First-principles data

PBEsol+DMFT run on Sr2MnHgO2Se2 (space group Cm) finished: largest long-lived d-shell local moment in the paramagnetic state = 4.779 μB, largest equal-time local magnetic moment of any d shell = 4.803 μB
PET-MAD-S 1.6 (machine-learned potential) run on chalcostibite CuSbS2, -1% biaxial strain in the (001) plane finished: average lattice thermal conductivity at 300 K = 2.640 W/m·K, average κ_L at 300 K (isotopically pure) = 2.648 W/m·K; vs expt.: unstrained CuSbS2 (Pnma): thermal conductivity 1.5 W/(m K) (300 K)
HSE06 run on Fe-Ni-Tl compound Fe2Ni2Tl (space group R-3m, No. 166) finished: formation energy = 0.11 eV per atom
HSE06 run on magnesium lanthanum silver silicide (MgLaAgSi2) (space group F222, No. 22) finished: calculated band gap = 0.00 eV
PET-MAD-S 1.6 (machine-learned potential) run on hafnium zirconium nickel boride (HfZrNi4B4) (space group Cmmm, No. 65), +1.2% shear strain between [001] and [010] finished: lowest zone-center optical phonon frequency (negative if imaginary) = 136.8 cm-1
r²SCAN+D3(BJ)-ATM run on strontium palladium platinum antimonide (Sr2PdPtSb2) (space group Pc, No. 7) finished: volume = 26.6 Å3/atom
PBEsol run on TlHBr2 (space group I4/mcm, No. 140) finished: average ε_∞ = 4.678, static refractive index n(0) averaged over directions = 2.163
PBEsol run on Sr2IrCd (space group Cm), +2.25% biaxial strain in the (001) plane finished: D(E) averaged from about 0.2 eV below to about 0.2 eV above E_F = 0.699 states/eV per atom, ⟨v_F⟩ = 3.862 10⁵ m/s, E_strained − E_unstrained = 10.99 meV/atom, mean in-plane stress (negative in compression) = 2.181 GPa
PBEsol run on strontium platinum zinc silicide (SrPtZn2Si) (space group I4mm, No. 107) finished: bulk modulus = 87 GPa
AM05 run on Li3Hg2In3Te8 (space group P-4) finished: calculated direct gap E_g,dir = 0.949 eV
PBEsol run on CuIn4Sb4S (space group R3m, No. 160) finished: formation energy = 0.00 eV per atom
r²SCAN+D3(BJ) run on SnPtS2SeTe (space group P1, No. 1) finished: Sn–neighbour distance averaged over the 6 closest atoms = 2.680 angstrom